At the DFT (r2SCAN) level, ordered Ba₀.₅Ca₀.₅N₂ (1 1 2) in No. 12 shows a surface energy γ of 0.62 J m⁻².

In the lab, CdSnO3 (phase not stated) shows a bulk modulus of 185 GPa. According to DFT (r2SCAN), orthorhombic CdSnO₃ has a bulk modulus B_0 of 186 GPa.

According to r2SCAN+rVV10, RuSbAs (0 1 0) in No. 14 has a surface energy γ of 1.53 J m⁻².

At the DFT (r2SCAN) level, the (0001) surface of SrLa2O4 in R-3m shows an ionization potential (IP) of 4.42 eV.

At the hybrid DFT (HSE06) level, PbBi₄Mg₂Ti₃O₁₅ in No. 1 shows a calculated E_gap of 3.42 eV.

According to r2SCAN+rVV10, Sr3YO4 in C2/m has an absolute reflectance anisotropy between polarizations at 633 nm of 7 points, an imaginary part of the interband dielectric function averaged over 800–2500 nm of 2.0, an average C_abs/V of a small sphere in water (λ = 700–1350 nm) of 55.3 μm² per μm³ and an average C_abs/V of a small sphere in water (λ = 400–700 nm) of 4.7 μm² per μm³.

At the DFT (r2SCAN) level, Rh₃ZnGa₂ in No. 123 (spin-orbit: if heavy) shows an electrical resistivity due to phonon scattering at 300 K in the direction of highest conductivity (r²SCAN plus any spin-orbit coupling correction) of 3.97 micro-ohm cm, a resistivity along the most resistive direction divided by that along the least resistive (r²SCAN, any spin-orbit correction included) of 1.10, a phonon-limited resistivity at 77 K from the Ziman formula (r2SCAN, including any spin-orbit correction) of 0.63 micro-ohm cm, a (1/ρ)(dρ/dT) of the phonon-limited resistivity at 300 K in r2SCAN with any SOC correction of 0.362 % per K, an electron transport relaxation time τ_tr at 300 K (Drude model, r2SCAN, incl. any SOC correction) of 47.5 fs and a Drude plasma energy at the r2SCAN level, with any correction for the spin-orbit interaction of 5.02 eV.

According to Boltzmann equation in r2SCAN, CsTlTi₄V₆O₂₄ in No. 148 (temperature: 300) has an average κ_L at 300 K (BTE, r2SCAN) of 1.26 W/(m K), a minimum over directions of the lattice thermal conductivity κ_l at 300 K from r2SCAN Boltzmann transport of 1.23 W/(m K), a r2SCAN Boltzmann-transport lattice thermal conductivity anisotropy (highest/lowest direction) at 300 K of 1.05, a r2SCAN BTE mode-averaged phonon linewidth normalized by frequency at 300 K of 6.53 % and a fraction of the phonon thermal conductivity carried by interband tunneling at 300 K (r2SCAN BTE) of 69.60 %.

At the DFT (r2SCAN) level, MnPd₉ in No. 83 shows a calculated E_gap of 0.00 eV.

At the BSE on r2SCAN level, (SF₃)(BF₄) in No. 195 shows a sulfur K-edge XANES linear dichroic signal of 0.00 Mb and a Bethe-Salpeter exciton binding energy E_b of the first S 1s absorption peak of 7.8 eV.

According to PBEsol with the coupling to phonons, cubic antiperovskite Ni₃ZnN has a γ of 12.04 mJ/(mol K²).

According to DFT-PBEsol, Ca₂Sc₃N₄ in No. 166 has a ΔE_f of -1.59 eV per atom.

At the hybrid DFT (HSE06) level, Cu₂ZnSnSeS₃ in No. 1 shows a volume per atom of 21.0 Å3/atom.

At the DFT (r2SCAN) level, the (11-2) surface of CuP2 in P21/c shows a surface energy γ of 0.76 J m⁻².

At the r2SCANh level, Cs2LuGaO4 in I-4 shows a calculated E_g (direct) of 4.81 eV, a mass per unit volume of 5.90 g/cm³ and an energy above the lowest-energy combination of other phases of 27 meV atom⁻¹.

At the Boltzmann equation in r2SCAN+U level, Pt₂VO₆ in No. 12 (temperature: 300, grain: 50) shows a mean fractional linewidth ⟨Γ/ω⟩ at T = 300 K from the r2SCAN+U phonon Boltzmann equation of 0.58 %.

According to DFT (r2SCAN), ZnGa₂SnN₄ in No. 121 (temperature: 300) has a c-axis lattice thermal conductivity at 300 K from the Boltzmann transport equation with r2SCAN of 73.01 W/(m K) and a relative increase in r²SCAN κ_lat at T = 300 K on removing phonon-isotope scattering of 16.3 %.

At the r2SCAN+rVV10 level, ordered Cd₀.₇₅Zn₀.₂₅Te in No. 215 shows a volume per atom of 32.9 Å3/atom.

In the lab, NbTe2 (C2/m) shows a volume of 26.20 Å³/atom (diffraction). At the r2SCAN+rVV10 level, monoclinic NbTe2 in C2/m shows a volume per atom of 26.7 Å3/atom.

In the lab, PrN (rock salt, Fm-3m) shows a formation enthalpy of -327 kJ/mol, or -1.69 eV/atom. According to optB86b-vdW, PrN in No. 160 has a ΔE_f of -1.48 eV per atom.

According to DFT (r2SCAN), Sc₂Zr₃Sb₃ in No. 193 (remark: the magnetic order is undecided) has a magnetic moment of 0.00 Bohr magnetons per atom.

At the DFT (r2SCAN) level, C14 SrMg₂ in No. 194 shows a mass per unit volume of 2.40 g/cm³, an energy above the lowest-energy combination of other phases of -40 meV atom⁻¹, a cohesive energy of 1.85 eV per atom and a density of states at the Fermi level of 0.67 per eV per atom.

According to r2SCAN+U, Tl2NiMnO6 in Ibca has a rigidity modulus of 53 GPa and a Young's modulus of 142 GPa.

At the DFT (r2SCAN) level, KBa₅Hf₅NbO₁₈ in No. 47 shows a static relative permittivity of 48.9.

According to r2SCAN with independent particles and HSE06's gap, where absorption reaches 1 per μm, YSiHBrF₃ in No. 63 has an optical absorption edge taken at α = 1 μm⁻¹ of 3.51 eV.

Measurements on Y2O3 (Ia-3) find a density of 5.01 g/cm³ (cubic, Mn2O3 type, X-ray cell dimensions) and a cohesive energy of 7.21 eV per atom (with the zero-point motion left in, extrapolated to 0 K, from enthalpies of formation and atomisation). At the DFT (r2SCAN) level, C-type Y₂O₃ shows a mass per unit volume of 5.02 g/cm³, an energy above the lowest-energy combination of other phases of -550 meV atom⁻¹ and a cohesive energy of 7.22 eV per atom.

According to r2SCAN's bands fitted to HSE06's (with spin-orbit coupling), CdTe₂ in No. 205 (temperature: 600, bands: hse06, carriers: electrons, doping: 19) has an electronic band gap used (HSE06 hybrid functional, spin-orbit effects included) of 0.98 eV.

At the DFT (r2SCAN) level, ordered Cs₂Ga₀.₅Al₀.₅Bi₂ in No. 11 (temperature: 300) shows a r2SCAN-BTE phonon thermal conductivity at 300 K, maximised over all directions of 0.35 W/(m K), an isotopically pure average lattice thermal conductivity at 300 K (r2SCAN, BTE) of 0.27 W/(m K), a fractional four-phonon contribution to the inverse lifetime of heat-carrying phonons at 300 K from Boltzmann transport theory at the r2SCAN level of 16.6 %, a κ-weighted median phonon MFP (r2SCAN, BTE, 300 K) of 17.2 nm, a r2SCAN phonon thermal conductivity in the a direction at 300 K from Boltzmann transport theory of 0.21 W/(m K) and a lattice thermal conductivity along the b axis at 300 K (BTE, r2SCAN) of 0.25 W/(m K).

At the DFT (r2SCAN) level, LaGaAs₂ in No. 36 shows a bulk modulus B_0 of 57 GPa.

At the DFT (r2SCAN) level, MgAl₃GeN₅ (1 3 0) in No. 31 shows a surface energy γ of 2.15 J m⁻².

At the DFT (r2SCAN) level, KW2SbO8 in P1 shows a bulk modulus B_0 of 29 GPa.

According to DFT (r2SCAN), PbLa₂Se₄ (1 0 0) in No. 122 has a surface energy γ of 0.44 J m⁻².